First-principles data

Q: What does DFT (PBEsol) give for cubic NaBaHfNbO6 (F-43m, No. 216)?
A: The lattice parameter along the a axis is 8.106 Å, the ρ is 6.581 g/cm³ and the average distance from each atom to its closest neighbor is 2.170 Å.

Q: What does r2SCAN meta-GGA give for cubic Ba4AsS3 (Pm-3m, No. 221) (+3.6% biaxial strain in the (111) plane)?
A: The lattice parameter along the a axis is 6.568 Å, the ρ is 4.237 g/cm³, the average distance from each atom to its closest neighbor is 3.284 Å, the d_min(Ba–first shell) is 3.284 Å, the longest Ba bond length in the first coordination shell is 3.284 Å and the (111) out-of-plane strain is -3.559 %.

Q: What does r2SCAN+D3(BJ) give for monoclinic P2O3 (P21/m, No. 11)?
A: The lattice parameter along the a axis is 6.170 Å, the b lattice parameter is 7.673 Å, the unit-cell parameter c is 6.578 Å, the ρ is 2.490 g/cm³, the average distance from each atom to its closest neighbor is 1.642 Å and the conventional unit cell angle β is 109.7 °.
Experiment gives it a = 6.43, b = 7.887, c = 6.812 Å (X-ray diffraction, on the paper's own axes) and a density of 2.135 g/cm³ (monoclinic).

Q: What does r2SCAN meta-GGA give for monoclinic tantalum niobium sulfide Ta5NbS8 (Pm, No. 6) (at 1.5 GPa)?
A: The lattice parameter along the a axis is 9.575 Å, the b lattice parameter is 3.342 Å, the unit-cell parameter c is 9.583 Å, the ρ is 7.838 g/cm³, the average distance from each atom to its closest neighbor is 2.470 Å and the d_min(Ta–first shell) is 2.449 Å.

Q: What does HSE06 hybrid DFT give for In5AlP6 (Pm) (+2.25% biaxial strain in the (010) plane)?
A: The lattice parameter along the a axis is 7.294 Å, the b lattice parameter is 4.063 Å, the unit-cell parameter c is 10.32 Å, the ρ is 4.274 g/cm³, the average distance from each atom to its closest neighbor is 2.513 Å and the d_min(In–first shell) is 2.545 Å.

Task: estimate the r2SCAN meta-GGA result for cubic intermetallic Sr2Au6In (Fm-3m, No. 225).
Answer: lattice parameter along the a axis 9.515 Å, ρ 11.35 g/cm³, average distance from each atom to its closest neighbor 2.866 Å, d_min(Au–first shell) 2.718 Å and longest Au bond length in the first coordination shell 2.884 Å

Q: What does r2SCAN meta-GGA give for monoclinic intermetallic TiNiCu2 (P21/m, No. 11) (-0.5% biaxial strain in the (001) plane)?
A: The lattice parameter along the a axis is 5.075 Å, the b lattice parameter is 3.750 Å, the unit-cell parameter c is 5.573 Å, the ρ is 7.887 g/cm³, the average distance from each atom to its closest neighbor is 2.456 Å and the d_min(Ni–first shell) is 2.410 Å.

Task: estimate the r2SCAN meta-GGA result for tetragonal intermetallic Ti2Ag3 (I4/mmm, No. 139) (at 10 GPa).
Answer: lattice parameter along the a axis 3.320 Å, unit-cell parameter c 14.51 Å, ρ 8.708 g/cm³, average distance from each atom to its closest neighbor 2.759 Å, d_min(Ag–first shell) 2.759 Å and longest Ag bond length in the first coordination shell 2.905 Å

Task: estimate the r2SCAN meta-GGA result for monoclinic intermetallic Nb4Co3Ni3Cu2 (Pm, No. 6) (+1.6% biaxial strain in the (001) plane).
Answer: lattice parameter along the a axis 4.856 Å, b lattice parameter 7.797 Å, unit-cell parameter c 4.778 Å, ρ 9.058 g/cm³, average distance from each atom to its closest neighbor 2.495 Å and d_min(Nb–first shell) 2.741 Å

Q: What does DFT (PBEsol) give for tetragonal intermetallic NbMoPt6 (P4/mmm, No. 123) (-0.5% biaxial strain in the (001) plane)?
A: The lattice parameter along the a axis is 3.920 Å, the unit-cell parameter c is 7.913 Å, the ρ is 18.57 g/cm³, the average distance from each atom to its closest neighbor is 2.772 Å, the d_min(Nb–first shell) is 2.772 Å and the longest Nb bond length in the first coordination shell is 2.782 Å.

Q: What does r2SCAN meta-GGA give for rhombohedral intermetallic Ag2AuSn4 (R-3m, No. 166) (at 2.5 GPa)?
A: The lattice parameter along the a axis is 4.433 Å, the unit-cell parameter c is 28.80 Å, the ρ is 9.020 g/cm³, the average distance from each atom to its closest neighbor is 2.806 Å and the mean distance d_avg of the 8 nearest atoms from the Ag site is 2.884 Å.

Task: estimate the DFT (PBEsol) result for Mn3Fe3Pt2Ni2 (P4mm) (at 1.5 GPa).
Answer: lattice parameter along the a axis 2.710 Å, unit-cell parameter c 16.52 Å, ρ 11.50 g/cm³, average distance from each atom to its closest neighbor 2.481 Å, d_min(Pt–first shell) 2.620 Å and longest Pt bond length in the first coordination shell 2.710 Å

Task: estimate the HSE06 hybrid DFT result for triclinic sodium silver iodide NaAgI6 (P-1, No. 2).
Answer: lattice parameter along the a axis 4.741 Å, b lattice parameter 7.678 Å, unit-cell parameter c 10.42 Å, ρ 3.974 g/cm³, average distance from each atom to its closest neighbor 2.762 Å and d_min(I–first shell) 2.689 Å

Q: What does r2SCAN meta-GGA give for monoclinic In3Ga2PAs4 (Cm, No. 8)?
A: The lattice parameter along the a axis is 13.80 Å, the b lattice parameter is 4.160 Å, the unit-cell parameter c is 10.20 Å, the ρ is 5.297 g/cm³, the average distance from each atom to its closest neighbor is 2.478 Å and the conventional unit cell angle β is 119.3 °.

Q: What does r2SCAN meta-GGA give for β-quartz SiO2?
A: The lattice parameter along the a axis is 5.062 Å, the unit-cell parameter c is 5.544 Å, the ρ is 2.433 g/cm³, the average distance from each atom to its closest neighbor is 1.609 Å and the minimum distance from Si to any other atom is 1.609 Å.
As measured, SiO2 (P6222) has a = 5.02, c = 5.48 Å (β-quartz, single crystal, high-temperature phase, stable above 573 C) and a density of 2.53 g/cm³ (β-quartz).

Task: estimate the r2SCAN meta-GGA result for Na2IrF6 (P-31m) (at 7.5 GPa) (remark: doubtful: the run may have ended in a false, metastable or unconverged electronic or spin state).
Answer: lattice parameter along the a axis 5.285 Å, unit-cell parameter c 4.363 Å, ρ 5.541 g/cm³, average distance from each atom to its closest neighbor 1.982 Å, d_min(F–first shell) 1.930 Å and longest F bond length in the first coordination shell 1.930 Å

Q: What does r2SCAN+D3(BJ) give for monoclinic CH7N7O4 (Pc, No. 7)?
A: The lattice parameter along the a axis is 3.389 Å, the b lattice parameter is 7.294 Å, the unit-cell parameter c is 13.78 Å, the ρ is 1.772 g/cm³, the average distance from each atom to its closest neighbor is 1.116 Å and the conventional unit cell angle β is 94.50 °.
In the lab, it shows a = 3.599 Å (single crystal, 293 K, single-crystal X-ray diffraction, on the paper's own axes).

Task: estimate the r2SCAN+rVV10 result for monoclinic tin oxide Sn3O4 (P21/c, No. 14) (+0.75% uniaxial strain along [001]).
Answer: lattice parameter along the a axis 8.112 Å, b lattice parameter 4.822 Å, unit-cell parameter c 5.804 Å, ρ 6.165 g/cm³, average distance from each atom to its closest neighbor 2.071 Å and d_min(O–first shell) 2.068 Å

Q: What does HSE06 hybrid DFT give for tetragonal lithium strontium bismuth antimonide Li4Sr4Bi3Sb (I4mm, No. 107)?
A: The lattice parameter along the a axis is 6.795 Å, the unit-cell parameter c is 15.00 Å, the ρ is 5.403 g/cm³, the average distance from each atom to its closest neighbor is 3.069 Å, the d_min(Sb–first shell) is 2.892 Å and the longest Sb bond length in the first coordination shell is 2.892 Å.

Task: estimate the r2SCAN meta-GGA result for orthorhombic tungsten titanium iridium oxide WTiIr2O8 (Cmm2, No. 35) (-0.5% biaxial strain in the (100) plane).
Answer: lattice parameter along the a axis 6.647 Å, b lattice parameter 6.687 Å, unit-cell parameter c 5.886 Å, ρ 9.445 g/cm³, average distance from each atom to its closest neighbor 1.926 Å and d_min(O–first shell) 1.866 Å

Task: estimate the HSE06 hybrid DFT result for InGaPAs (Pmm2) (-1.6% biaxial strain in the (001) plane).
Answer: lattice parameter along the a axis 4.009 Å, b lattice parameter 4.017 Å, unit-cell parameter c 17.72 Å, ρ 5.069 g/cm³, average distance from each atom to its closest neighbor 2.454 Å and d_min(In–first shell) 2.531 Å

Task: estimate the DFT (PBEsol) result for triclinic lithium tin chloride LiSn2Cl5 (P1, No. 1) (+1% biaxial strain in the (001) plane).
Answer: lattice parameter along the a axis 5.594 Å, b lattice parameter 6.569 Å, unit-cell parameter c 6.778 Å, ρ 3.224 g/cm³, average distance from each atom to its closest neighbor 2.549 Å and d_min(Cl–first shell) 2.444 Å

Task: estimate the r2SCAN+rVV10 result for orthorhombic HfGeTe4 (Cmc21, No. 36) (at 1.5 GPa).
Answer: lattice parameter along the a axis 3.967 Å, unit-cell parameter c 10.93 Å, ρ 7.435 g/cm³, average distance from each atom to its closest neighbor 2.722 Å and mean distance d_avg of the 8 nearest atoms from the Hf site 2.943 Å
When HfGeTe4 (Cmc21) is measured, a = 3.979, b = 15.953, c = 10.973 Å (290 K, diffraction, on the paper's own axes). When HfGeTe4 (orthorhombic, Cmc21) at ambient pressure is measured, the density is 7.35 g/cm³ (113 K, X-ray density).

Task: estimate the r2SCAN meta-GGA result for Sr4Zr3SnO12 (P4/mmm) (at 2 GPa).
Answer: lattice parameter along the a axis 4.120 Å, unit-cell parameter c 16.41 Å, ρ 5.572 g/cm³, average distance from each atom to its closest neighbor 2.217 Å and mean distance d_avg of the 6 nearest atoms from the Sn site 2.042 Å

Q: What does r2SCAN meta-GGA give for tetragonal cesium uranium oxide Cs2UO4 (I4/mmm, No. 139) (+2.25% biaxial strain in the (001) plane)?
A: The lattice parameter along the a axis is 4.502 Å, the unit-cell parameter c is 14.73 Å, the ρ is 6.317 g/cm³, the average distance from each atom to its closest neighbor is 2.368 Å, the longest Cs bond length in the first coordination shell is 3.210 Å and the (001) out-of-plane strain is -1.662 %.
As measured, unstrained Cs2UO4 (I4/mmm) has a density of 6.57 g/cm³ (ceramic, 298 K, theoretical density from X-ray lattice parameters, hot-pressed sample, powder XRD). As measured, unstrained Cs2UO4 (K2MgF4 type, I4/mmm) has a = 4.38, c = 14.79 Å.

Q: What does r2SCAN meta-GGA give for Mg3WPd12 (P4/mmm) (at 12 GPa)?
A: The lattice parameter along the a axis is 3.836 Å, the unit-cell parameter c is 15.46 Å, the ρ is 11.20 g/cm³, the average distance from each atom to its closest neighbor is 2.694 Å, the d_min(W–first shell) is 2.681 Å and the longest W bond length in the first coordination shell is 2.713 Å.

Q: What does r2SCAN meta-GGA give for monoclinic Ba6Se4S (C2/m, No. 12) (-1% biaxial strain in the (100) plane)?
A: The lattice parameter along the a axis is 8.151 Å, the b lattice parameter is 13.83 Å, the unit-cell parameter c is 8.017 Å, the ρ is 4.565 g/cm³, the average distance from each atom to its closest neighbor is 3.250 Å and the d_min(S–first shell) is 3.215 Å.

Q: What does HSE06 hybrid DFT give for trigonal rubidium magnesium chromium bromide RbMgCrBr6 (P312, No. 149)?
A: The lattice parameter along the a axis is 6.738 Å, the unit-cell parameter c is 7.806 Å, the ρ is 3.469 g/cm³ and the average distance from each atom to its closest neighbor is 2.644 Å.

Task: estimate the r2SCAN meta-GGA result for trigonal vanadium tin oxide V2SnO6 (P-31m, No. 162) (no spin).
Answer: lattice parameter along the a axis 4.850 Å, unit-cell parameter c 4.580 Å, ρ 5.635 g/cm³ and average distance from each atom to its closest neighbor 1.929 Å

Task: estimate the r2SCAN meta-GGA result for tetragonal intermetallic VWMoMn (P42/mmc, No. 131) (-1% uniaxial strain along [001]).
Answer: lattice parameter along the a axis 4.289 Å, unit-cell parameter c 6.002 Å, ρ 11.60 g/cm³, average distance from each atom to its closest neighbor 2.617 Å, d_min(Mn–first shell) 2.617 Å and longest Mn bond length in the first coordination shell 2.617 Å

Task: estimate the r2SCAN meta-GGA result for monoclinic SnGe5Se5Te (P2/m, No. 10) (at 3 GPa).
Answer: lattice parameter along the a axis 6.929 Å, b lattice parameter 4.007 Å, unit-cell parameter c 9.804 Å, ρ 6.126 g/cm³ and average distance from each atom to its closest neighbor 2.786 Å

Q: What does r2SCAN meta-GGA give for Nb2Ni7 (C2/m)?
A: The lattice parameter along the a axis is 4.534 Å, the b lattice parameter is 8.001 Å, the unit-cell parameter c is 6.175 Å, the ρ is 9.270 g/cm³, the average distance from each atom to its closest neighbor is 2.380 Å and the conventional unit cell angle β is 107.4 °.